When La2Ni2Sn in Immm is calculated with r2SCAN, the volume is 22 Å3/atom. We ran LDA on InRh2Zn in P4/mmm, No. 123 and found that its volume is 14 Å3/atom. We ran PBEsol on La2MgO6Si in I4/m, No. 87 and found that its volume is 11 Å3/atom. We ran HISS on Hf6C2O in P-31m and found that its volume is 16 Å3/atom. When B4CoNi5Sc2 in Cmmm, No. 65 is calculated with r2SCAN, the volume is 10 Å3/atom. We ran PBEsol on GaAl2BAs4 in Amm2 and found that its volume is 20 Å3/atom. We ran PBEsol on AsGa2In2P3 in P3m1, No. 156 and found that its volume is 23 Å3/atom. We ran r2SCAN on monoclinic zirconium(IV) molybdate in C2/c, No. 15 (uniaxial [010] strain of -2.4%) and found that its volume is 13 Å3/atom. As measured, unstrained ZrMo2O8 (C2/c) has a volume of 13.00 Å³/atom (diffraction). We ran PBEsol+D3 on I4BrF3 in Imm2 and found that its volume is 26 Å3/atom. We ran PET-OMat-S (machine-learned potential) on Cu3Ga2Ni in P-3m1, No. 164 and found that its volume is 13 Å3/atom. We ran r2SCAN on K5AuI4 in I4/mmm and found that its volume is 43 Å3/atom. We ran r2SCAN on Al2In in I4/mmm, No. 139 and found that its volume is 19 Å3/atom. When Bi3S3O2 in I4/mmm (-3% uniaxial strain along [100]) is calculated with HSE06+D3(BJ), the volume is 20 Å3/atom. Experimentally, unstrained Bi3S3O2 (I4/mmm) has a volume of 20.31 Å³/atom (diffraction). When NbTi in Fd-3m, No. 227 is calculated with r2SCAN, the volume is 18 Å3/atom. When Ba3La in Fm-3m is calculated with rMS-RPBEl, the volume is 57 Å3/atom. We ran SevenNet-l3i5 (machine-learned potential) on BLiS4Si in I-4, No. 82 and found that its volume is 19 Å3/atom. We ran MS-B86bl on AuBaGe3 in I4mm, No. 107 and found that its volume is 23 Å3/atom. When Gd3GaO6 in R3 is calculated with MACE-MPA-0 (machine-learned potential), the volume is 14 Å3/atom. In experiments on Gd3GaO6 (Cmc21), the volume is 13.90 Å³/atom (293 K, diffraction). When AsBr4Sb3Te4 in Cm, No. 8 is calculated with PET-MAD-S 1.6+D3(BJ) (machine-learned potential), the volume is 33 Å3/atom. We ran PBEsol on BeSTe3Zn3 in R3m, No. 160 and found that its volume is 24 Å3/atom. When Cl4HgPbTl2 in C2/m, No. 12 is calculated with SevenNet-l3i5 (machine-learned potential) (remark: doubtful: it relaxed to a cell whose proportions differ from the given one's by over 8%), the volume is 35 Å3/atom. We ran HSE12 on Cu2P2Zr in P-3m1, No. 164 and found that its volume is 16 Å3/atom. When SrAgBi in I41md (at 4 GPa) is calculated with PBEsol, the volume is 28 Å3/atom. As measured, SrAgBi (P63/mmc) at ambient pressure has a volume of 29.10 Å³/atom (diffraction). When Ag2ZnPbTe4 in I-42m (at 1 GPa) is calculated with PBEsol, the volume is 31 Å3/atom.